| crystal | symmetry | case | theory | remark | result | observed |
|---|---|---|---|---|---|---|
| Ti2CaSrO6 | P4mm, no. 99 | - | r2SCAN | - | orientationally averaged effective hole mass (harmonic average) 1.292 m_e | - |
| NiCrCl6 | R3, no. 146 | - | PBE | not the ground state; doubtful: the run may have ended in a false, metastable or unconverged electronic or spin state | DOS near EF (about ±0.2 eV) 1.711 states/eV per atom; largest atomic spin magnetic moment 0.000 μB | - |
| cadmium metasilicate | Cm, no. 8 | - | SCAN | - | computed lowest direct band-gap energy E_dir 1.230 eV | CdSiO3 (P21/c): band gap 5.1 eV (powder, 10 K, synchrotron UV-VUV luminescence excitation edge) |
| TiW3S6Se2 | Imm2, no. 44 | - | GFN1-xTB (tight binding) | - | V/N 17.3 Å³ per atom | - |
| AuCrTe2 | P-3m1 | +2% biaxial strain in the (11-20) plane | LAK | - | computed energy band gap 0.00 eV | - |
| Ti3WCN3 | P3m1, no. 156 | - | GFN1-xTB (tight binding) | - | V/N 9.7 Å³ per atom | - |
| Al2LuYO6 | I-42m, no. 121 | - | LDA | - | enthalpy of formation -3.64 eV per atom | - |
| SnGeSi2Se8 | Pmmm, no. 47 | - | MACE-MPA-0 (machine-learned potential) | - | min. optical phonon freq. at Γ (imag. as negative) -74.48 1/cm | - |